Calculated properties

AlPS2Se2 (C2) by r2SCAN (remark: without LO-TO splitting) => maximum zone-center phonon frequency (no LO-TO splitting) 532 1/cm
CaSnC4N4S4 (C2) by PBEsol (remark: without LO-TO splitting) => maximum zone-center phonon frequency (no LO-TO splitting) 2022 1/cm
BaCaF4 (I41/amd), cell parameters taken from SrCaF4 by PET-MAD-S 1.6 (machine-learned potential) (remark: without LO-TO splitting) => maximum zone-center phonon frequency (no LO-TO splitting) 417 1/cm
Sc3ZnAl2 (P4/mmm) by PET-MAD-S 1.6 (machine-learned potential) (remark: without LO-TO splitting) => maximum zone-center phonon frequency (no LO-TO splitting) 291 1/cm
Y6MoO12 (R-3) by PBEsol (remark: without LO-TO splitting) => maximum zone-center phonon frequency (no LO-TO splitting) 747 1/cm
YIn2GaN4 (P-42m) by r2SCAN (remark: without LO-TO splitting) => maximum zone-center phonon frequency (no LO-TO splitting) 627 1/cm
Au3VSSe3 (R3m) by PET-OMAD-S+D3(BJ) (machine-learned potential) (remark: without LO-TO splitting) => maximum zone-center phonon frequency (no LO-TO splitting) 364 1/cm
SrLaCo2N2 (P-4m2) by PET-OMat-S (machine-learned potential) (remark: without LO-TO splitting) => maximum zone-center phonon frequency (no LO-TO splitting) 770 1/cm
B3N2P (I-4m2), +4.5% strain along [100], no Poisson relaxation by PET-OMat-S (machine-learned potential) (remark: without LO-TO splitting) => maximum zone-center phonon frequency (no LO-TO splitting) 949 1/cm
HfAgCuIn (F-43m) by PBEsol (remark: without LO-TO splitting) => maximum zone-center phonon frequency (no LO-TO splitting) 154 1/cm
CdS (P42/mnm), -3.6% strain along [110], no Poisson relaxation by r2SCAN (remark: without LO-TO splitting) => maximum zone-center phonon frequency (no LO-TO splitting) 326 1/cm [observed: CdS (F-43m): highest zone-centre phonon 246 cm⁻¹ (film, 4.1 nm, 100 K, in situ resonant Raman)]
B4AlSb3As2 (Imm2), +1.5% axial strain in the [001] direction by PET-MAD-S 1.6 (machine-learned potential) (remark: without LO-TO splitting) => maximum zone-center phonon frequency (no LO-TO splitting) 628 1/cm
Mn2FeNi (Pmm2), under an applied pressure of 4 GPa by r2SCAN (remark: without LO-TO splitting) => maximum zone-center phonon frequency (no LO-TO splitting) 342 1/cm
Ti2Sn2Te3SSe4 (P1), +2.4% shear, axes [010] and [001] by SevenNet-l3i5 (machine-learned potential) (remark: without LO-TO splitting) => maximum zone-center phonon frequency (no LO-TO splitting) 395 1/cm
Na3NbS2Se2 (Fmm2) by PET-OMAD-S (machine-learned potential) (remark: without LO-TO splitting) => maximum zone-center phonon frequency (no LO-TO splitting) 427 1/cm
Ga5N2As3 (R3m) by PET-MAD-S 1.6 (machine-learned potential) (remark: without LO-TO splitting) => maximum zone-center phonon frequency (no LO-TO splitting) 630 1/cm